Computed values

Q: What does PBE+D3(BJ) give for ZrMoS$_{4}$ (P$\bar{6}$m2) (remark: doubtful)?
A: The mean density of states in a window of roughly ±0.2 eV centred on E$_{F}$ is 0.170 states/eV per atom.

Task: estimate the PBE result for Cd$_{3}$Zn$_{5}$S$_{5}$Se$_{3}$ (Cm) (+1.6% strain applied along the [010] axis).
Answer: V/N 23.7 Å³ per atom

Task: estimate the PBE result for LiF (under biaxial strain of -0.5% in the (001) plane).
Answer: total energy per atom referenced to zero strain 0.189 meV atom⁻¹ and mean biaxial stress (tension positive) -0.571 GPa

In the lab, AgCrS2 (R3m) shows a volume of 17.93 Å³/atom (4 K, diffraction).
Task: estimate the PBE+U result for AgCrS$_{2}$ (R3m).
Answer: V/N 19.0 Å³ per atom

Task: estimate the rSCAN result for In2Si2O7 (C2/m) (at 6 GPa).
Answer: conduction-band effective mass 0.39 m0

Q: What does PBE give for Co$_{4}$HfTaGe$_{4}$ (Cmmm)?
A: The mean density of states in a window of roughly ±0.2 eV centred on E$_{F}$ is 0.609 states/eV per atom.

Task: estimate the LDA result for CaF2-type NiSi$_{2}$ (under biaxial strain of -1.2% in the (001) plane).
Answer: min. optical phonon freq. at Γ (imag. as negative) 315.2 1/cm

Task: estimate the r2SCAN result for Nb$_{2}$AsP (P$\bar{6}$m2).
Answer: V/N 16.9 Å³ per atom

Task: estimate the r2SCAN result for CrP (Fm$\bar{3}$m).
Answer: mean density of states in a window of roughly ±0.2 eV centred on E$_{F}$ 0.342 states/eV per atom, ⟨v$_{F}$⟩ 6.168 10⁵ m/s, spin polarization ratio near the Fermi energy 70.29 % and largest atomic spin magnetic moment 2.890 Bohr magnetons

Task: estimate the r2SCAN result for Sc$_{3}$BN$_{4}$ (R$\bar{3}$m).
Answer: V/N 9.9 Å³ per atom

Task: estimate the PBE result for In2GaAl4P7 (Imm2) (+1% biaxial strain in the (001) plane).
Answer: a-axis length 4.017 angstrom, b-axis length 28.13 angstrom, c-axis length 5.580 angstrom, theoretical density 3.287 g/cc, average nearest-neighbour interatomic distance 2.415 angstrom and min. In–1NN distance 2.542 angstrom

Task: estimate the LAK result for Y$_{2}$Sc$_{2}$InGa$_{2}$N$_{7}$ (Imm2) (remark: doubtful: it includes the strain energy of another functional's geometry).
Answer: heat of formation -1.09 eV atom⁻¹

Q: What does AM05 give for CuInO2 (P4mm) (remark: doubtful)?
A: The heat of formation is -0.74 eV atom⁻¹.

Q: What does RPBE give for FeCoPdNi (Pmmm)?
A: The V/N is 12.7 Å³ per atom.

Task: estimate the rev-vdW-DF2 result for W3MoTe8 (P-6m2) (-3% biaxial strain in the (0001) plane).
Answer: conduction-band effective mass 0.39 m0

Task: estimate the PBE result for V$_{6}$PtPd (P4/mmm) (under biaxial strain of -0.5% in the (001) plane).
Answer: relative change in the (001) interplanar spacing 0.745 %

Q: What does PET-OMat-S (machine-learned potential) give for MnZnPI (Cm) (remark: doubtful)?
A: The V/N is 27.0 Å³ per atom.

Task: estimate the r2SCAN result for Si3C2Ge (Imm2) (-3% biaxial strain in the (001) plane, other dimensions held) (remark: doubtful).
Answer: total energy per atom referenced to zero strain 28.53 meV atom⁻¹

Q: What does PBEsol give for cubic perovskite CsCaF3 (Pm-3m)?
A: The V/N is 18.2 Å³ per atom.

Task: estimate the r2SCAN result for Sr$_{2}$ZnBi$_{2}$ (Ibam) (+2.4% strain applied along the [001] axis).
Answer: a-axis length 7.000 angstrom, b-axis length 13.80 angstrom, c-axis length 7.085 angstrom, theoretical density 6.389 g/cc, average nearest-neighbour interatomic distance 3.017 angstrom and min. Bi–1NN distance 2.839 angstrom

Q: What does PBE+D3(BJ) give for WGe$_{2}$ (I4/mmm)?
A: The V/N is 15.0 Å³ per atom.

Q: What does PBEsol give for Nb$_{5}$P$_{6}$ (P6$_{3}$/mcm) (under biaxial strain of -0.75% in the (0001) plane)?
A: The a-axis length is 5.963 angstrom, the c-axis length is 11.61 angstrom, the theoretical density is 6.042 g/cc, the average nearest-neighbour interatomic distance is 2.479 angstrom, the min. Nb–1NN distance is 2.478 angstrom and the distance from Nb to its farthest first-shell neighbor is 2.576 angstrom.

When SnSe2 (P-3m1) is measured, the volume is 25.74 Å³/atom (diffraction).
Q: What does LDA give for 1T-SnSe$_{2}$ (P$\bar{3}$m1)?
A: The V/N is 24.9 Å³ per atom.

Q: What does PBE give for Hf3TiN4 (I4/mmm) (+2.4% biaxial strain in the (001) plane, other dimensions held)?
A: The average nearest-neighbour interatomic distance is 2.237 angstrom, the min. N–1NN distance is 2.236 angstrom and the distance from N to its farthest first-shell neighbor is 2.295 angstrom.